Computed values

Q: What does DFT-PBE give for magnesite (magnesium carbonate) in R-3c?
A: The lattice constant c is 15.226 Å.
Experiment gives it a = 4.633, c = 15.016 Å (magnesite, synthetic).

Q: What does DFT-PBE give for K2Ce(PO4)2 in I41/amd?
A: The lattice constant c is 17.946 Å.
In the lab, K2Ce(PO4)2 (I41/amd) shows a = 7.032, c = 16.68 Å (diffraction).